[MS2] Hf5Sn3 (space group P6_3/mcm): lattice parameter a = 8.346 angstrom, cell parameter along the c axis = 5.647 angstrom [lab value: a = 8.391, c = 5.823 Å (diffraction)]